First-principles data

At the PBEsol level, InBSCl4 (No. 216) shows a volume of 23.6 Å³/atom.
According to PW91, a two-dimensional (2D) nanosheet of Sb4S3SeTe2 (uniaxial strain ε_xx = +2%, x ∥ shortest lattice vector) (remark: doubtful) has an ionization energy of 5.29 eV.
At the GW (G0W0@PBE) level, AlTaO4 (P-4m2) shows a computed smallest direct gap of 4.634 eV.
According to LDA, 4H-ZnS (No. 186) (under biaxial strain of +1.5% in the (0001) plane, other dimensions fixed) has a hole mass (harmonic mean over directions) of 0.380 m_e and a mean in-plane stress, positive in tension of 2.889 GPa. In the lab, unstrained ZnS (phase not stated) shows a hole mass of 0.58 m_e.
At the HSE06@PBE level, Ga4AlN5 (I-4) shows a computed smallest direct gap of 3.521 eV. In the lab, Al0.2Ga0.8N (alloy, P63mc) shows an optical gap of 3.88 eV (film, 298 K, n-type, on sapphire, transmission cut-off near 320 nm, optical transmission).
According to rev-vdW-DF2, NiPTe3 (No. 148) has a volume of 23.9 Å³/atom.
At the PBEsol level, intermetallic TiMo6 (No. 69) ((010) in-plane biaxial strain of -2.4%) shows a lattice constant a of 3.051 Å, a lattice constant b of 4.561 Å, a lattice constant c of 30.09 Å, a density of 9.890 g/cm³, a mean distance to the nearest neighbour of 2.631 Å and a shortest distance from Mo to its first shell of neighbours of 2.623 Å.
According to PBE, TaNbCN (No. 156) ((0001) in-plane biaxial strain of +2.4%) has a strain normal to the (0001) plane of -3.065 %.
At the LDA level, manganese platinum nitride (Mn3PtN) (No. 166) shows a net magnetic moment of 0.00 μB/atom.
At the PBEsol level, NbP (P63/mmc) shows a density of states within about 0.2 eV of the Fermi level of 0.496 states/eV per atom, a mean Fermi velocity of 4.327 10⁵ m/s, a shear modulus (Hill average) of 41.53 GPa, a Young's modulus (Hill average) of 113.9 GPa, an energy relative to the I41md structure of 520.1 meV/atom and a Poisson's ratio (Hill average) of 0.371.
According to r2SCAN+rVV10, SnPTe3 (C2/m) (remark: doubtful: it includes the strain energy of another functional's geometry) has a formation energy of 0.00 eV/atom.
According to GFN1-xTB (tight binding), ordered Sn0.125Si0.875 (No. 6) (under biaxial strain of -1.5% in the (001) plane, other dimensions fixed) has an energy relative to the unstrained cell of 6.228 meV/atom and a mean in-plane stress, positive in tension of -2.991 GPa.
According to PBE, TaNb2CN2 (No. 44) (under biaxial strain of +2% in the (010) plane, other dimensions fixed) has a mean distance to the nearest neighbour of 2.190 Å, a shortest distance from N to its first shell of neighbours of 2.210 Å and a longest distance from N to its first shell of neighbours of 2.399 Å.
According to PET-MAD-S 1.6 (machine-learned potential), HfTi2N3 (P-3m1) has an elastic constant C44 of 183.8 GPa, a Poisson's ratio (Hill average) of 0.239, a longitudinal speed of sound in a polycrystal of 7.140 km/s, a transverse speed of sound in a polycrystal of 4.180 km/s and an elastic Debye temperature of 634.6 K.
At the LDA level, Al3InP4 (P-43m) (+1% biaxial strain in the (001) plane) (remark: without LO-TO splitting) shows a highest zone-center phonon frequency of 426 cm-1.
At the PBEsol level, Ga3Ge2 (P4/mbm) shows a formation energy of 0.15 eV/atom.
According to GFN1-xTB (tight binding), tungsten molybdenum rhenium sulfide (W2MoReS8) (No. 44) (-3.6% strain along [100], no Poisson relaxation) (remark: doubtful: it relaxed to a cell whose proportions differ from the given one's by over 8%) has a density of states within about 0.4 eV of the Fermi level of 0.235 states/eV per atom, an energy relative to the unstrained cell of 11.01 meV/atom and a uniaxial stress, positive in tension of -5.331 GPa.
According to GFN1-xTB (tight binding), Ge2Si (No. 119) ((110) in-plane biaxial strain of +2%) has an energy relative to the unstrained cell of 6.313 meV/atom and a mean in-plane stress, positive in tension of 2.083 GPa.
According to GFN1-xTB (tight binding), WSe3 (P4/ncc) (remark: doubtful: it relaxed to a cell whose proportions differ from the given one's by over 8%) has a mean electron effective mass of 0.72 m_e.
At the HSE06 level, Nd2PdO4 (I4/mmm) shows a computed band gap of 0.00 eV.
At the SevenNet-l3i5+D3(BJ) (machine-learned potential) level, hexagonal La2O3 (No. 164) (-2% strain applied along the [0001] axis) shows a volume of 16.0 Å³/atom. Measurements on unstrained La2O3 (Ia-3) find a volume of 18.62 Å³/atom (diffraction).
At the rVV10 level, SnGeSb4Se8 (No. 12) shows a formation energy of -0.29 eV/atom.
At the PBEsol level, Rb2KAsF6 (No. 225) (remark: doubtful) shows a mean electron effective mass of 1.28 m_e.
At the r2SCAN+D3(BJ)-ATM level, a sheet of GaSe (+3% uniaxial strain in its plane, at right angles to a shortest lattice vector) (remark: without LO-TO splitting) shows a highest zone-center phonon frequency of 306 cm-1.
According to r²SCAN, HfTaB2 (P4/mmm) (on the lattice of HfTaC2) has an elastic constant C13 of 124.9 GPa, an elastic constant C33 of 707.3 GPa, an elastic constant C44 of 124.1 GPa, a Poisson's ratio (Hill average) of 0.270, a longitudinal speed of sound in a polycrystal of 6.344 km/s and a transverse speed of sound in a polycrystal of 3.560 km/s.
According to PBE+D3(BJ), cadmium tin zinc oxide (Cd2SnZnO4) (No. 25) has a mean electron effective mass of 0.70 m_e.
At the PET-OMat-S (machine-learned potential) level, intermetallic NbAl3 (No. 65) (remark: without LO-TO splitting) shows a highest zone-center phonon frequency of 357 cm-1.
According to PBEsol, Ni5Ge2Al3 (No. 123) (remark: doubtful: it includes the strain energy of another functional's geometry) has a formation energy of -0.45 eV/atom.
At the PBE0@PBE level, a two-dimensional (2D) nanosheet of GeSb2SeTe3 (+1.2% in-plane uniaxial strain perpendicular to the shortest lattice vector) (remark: doubtful) shows an ionization energy of 6.15 eV.
According to MACE-MPA-0 (machine-learned potential), intermetallic FeCoNi2 (No. 216) has a volume of 11.3 Å³/atom.
At the HSE06@PBE level, Cs2SnI6 double perovskite shows a computed smallest direct gap of 0.962 eV.
At the PBEsol level, YLuTa2O8 (C2) (+2.4% biaxial strain in the (001) plane) shows a computed smallest direct gap of 4.272 eV.